Compound & Space group & Case & Theory & Result & measured \\
\hline
ScAgPtZn & F4̄3m, cubic & - & MS1 & computed VBM–CBM gap 0.00 eV & - \\
Mo₃Al & Cmcm, orthorhombic & - & r2SCAN & bulk resistivity at room temperature 44.7 μΩ cm & Mo3Al (Pm-3n): resistivity 45.9 μΩ cm (293 K) \\
NiSn & P6₃/mmc, hexagonal & - & PET-MAD-S 1.6 (machine-learned potential) & V/N 17.0 Å^3/atom & volume 18.18 Å³/atom (diffraction) \\
Cd4AsP7 & P2 & - & r²SCANh & computed VBM–CBM gap 1.46 eV & - \\
YHfPt₄Si₂ & P6̄m2, hexagonal & on the lattice of YHfPt4Ga2 & LDA & DOS within ~0.2 eV of E_F 0.184 states/eV per atom & - \\
ordered Sn₀.₆Si₀.₂Ge₀.₂ & R3m, rhombohedral & - & optPBE-vdW & V/N 30.8 Å^3/atom & - \\
AgCuAlTe₃ & P1, triclinic & - & SevenNet-l3i5 (machine-learned potential) & V/N 29.7 Å^3/atom & - \\
Cs₂TlPO₄ & Imm2, orthorhombic & - & AM05 & computed smallest valence-to-conduction band gap at the same k-point 3.667 eV & - \\